Calculated properties

Within SCAN+rVV10, NbW₂Re₄ (I4mm, No. 107) is found to have a density of states within about 0.2 eV of the Fermi level of 0.743 states/eV per atom. Pd₂Al (P6₃/mmc, No. 194) was studied in r2SCAN meta-GGA, where its density of states within about 0.2 eV of the Fermi level equals 0.271 states/eV per atom. γ-TiAl (strained +4.5% in shear between [110] and [001]) was studied in HSE06 hybrid DFT, where its density of states within about 0.2 eV of the Fermi level equals 0.556 states/eV per atom, its mean Fermi velocity equals 5.418 10⁵ m/s, its energy relative to the unstrained cell equals 13.07 meV/atom and its shear stress equals 5.787 GPa. Sc₂TiAs₃ (I4/mmm, No. 139) was studied in r2SCAN meta-GGA, where its density of states within about 0.2 eV of the Fermi level equals 0.413 states/eV per atom. Within optB88-vdW, CoPt₃ (Pm3̄m, No. 221) is found to have a density of states within about 0.2 eV of the Fermi level of 1.474 states/eV per atom, a mean Fermi velocity of 2.874 10⁵ m/s, a spin polarisation near the Fermi level of -47.14 %, a shear modulus (Hill average) of 81.38 GPa, a Young's modulus (Hill average) of 217.6 GPa and an elastic constant C11 of 300.6 GPa. In experiments on it, the C11 is 297 GPa (L12 ordered (Cu3Au type), single crystal, 300 K, inelastic neutron scattering). Within rev-vdW-DF2, Ti₅Ru₃ (P4/mmm, No. 123) ((100)-plane biaxial strain: +2.4%) is found to have a density of states within about 0.2 eV of the Fermi level of 0.753 states/eV per atom. Within WC, Ba2IrZnS6 (Fm-3m) is found to have a density of states within about 0.2 eV of the Fermi level of 1.240 states/eV per atom. Within vdW-DF-C09, AuCd₄ (I4/mmm, No. 139) is found to have a density of states within about 0.2 eV of the Fermi level of 0.368 states/eV per atom. Within AM05, Ti₃Sn (Pm3̄m, No. 221) (strained +2.25% in shear between [110] and [001]) is found to have a density of states within about 0.2 eV of the Fermi level of 1.496 states/eV per atom, an energy relative to the unstrained cell of 2.594 meV/atom and a shear stress of 2.120 GPa. Within r2SCAN meta-GGA, Fe₂CoPd₃Ni₂ (R3m, No. 160) (under an applied pressure of 6 GPa) is found to have a density of states within about 0.2 eV of the Fermi level of 0.896 states/eV per atom, a spin polarisation near the Fermi level of -66.33 % and a largest spin moment on one atom of 3.102 μB. Within rVV10, PtSn₄ (Ccce, No. 68) (+1% strain along [100], no Poisson relaxation) is found to have a density of states within about 0.2 eV of the Fermi level of 0.325 states/eV per atom. Within HSE06 hybrid DFT, Ca₂YO₃ (P3̄m1, No. 164) is found to have a density of states within about 0.2 eV of the Fermi level of 0.155 states/eV per atom, a shear modulus (Hill average) of 87.94 GPa, a Young's modulus (Hill average) of 215.2 GPa, an elastic constant C11 of 243.1 GPa, an elastic constant C12 of 69.29 GPa and an elastic constant C13 of 75.21 GPa. CoAu4Ni2Cu (P4mm) was studied in optB86b-vdW, where its density of states within about 0.2 eV of the Fermi level equals 1.013 states/eV per atom, its spin polarisation near the Fermi level equals -45.37 % and its largest spin moment on one atom equals 1.734 μB. Ca₂YPt₂PdGa₃ (Amm2, No. 38) (under an applied pressure of 3 GPa) was studied in r2SCAN meta-GGA, where its density of states within about 0.2 eV of the Fermi level equals 0.487 states/eV per atom. Nb₂Mo₂CN₃ (P3m1, No. 156) (uniaxial [0001] strain of +2.4%) was studied in DFT (PBEsol), where its density of states within about 0.2 eV of the Fermi level equals 0.358 states/eV per atom, its energy relative to the unstrained cell equals 10.89 meV/atom and its uniaxial stress, positive in tension equals 14.38 GPa. Within vdW-DF3-opt2, ordered Mo₁.₅W₁.₅Si (R32, No. 155) ((0001)-plane biaxial strain: +2%) is found to have a density of states within about 0.2 eV of the Fermi level of 0.479 states/eV per atom.